DFT results

Within r²SCAN, Hf2N (dihafnium nitride) (P42/mnm, no. 136) (+3% uniaxial strain along [001]) is found to have a mean density of states in a window of roughly ±0.2 eV centred on EF of 0.422 states/eV per atom.
Within RPBE, Co2NiPbO4 (P2/m, no. 10) is found to have a mean density of states in a window of roughly ±0.2 eV centred on EF of 0.320 states/eV per atom.
WN (tungsten mononitride) (P-6m2, no. 187) (on the lattice of NbN) was studied in GGA-PBE, where its mean density of states in a window of roughly ±0.2 eV centred on EF equals 0.543 states/eV per atom and its Fermi-surface average of vF equals 6.595 10⁵ m/s.
fcc titanium was studied in RPBE, where its mean density of states in a window of roughly ±0.2 eV centred on EF equals 1.765 states/eV per atom, its Fermi-surface average of vF equals 3.263 10⁵ m/s, its G_Hill equals 37.81 GPa, its Hill-averaged Young's modulus equals 100.9 GPa, its stiffness matrix element C11 equals 127.3 GPa and its stiffness matrix element C12 equals 88.03 GPa. Experiment gives Ti (P63/mmc) a shear modulus of 43.4 GPa (single crystal, Hill average of measured single-crystal constants). Experiment gives Ti (hcp, P63/mmc) a Young's modulus of 116 GPa (293 K).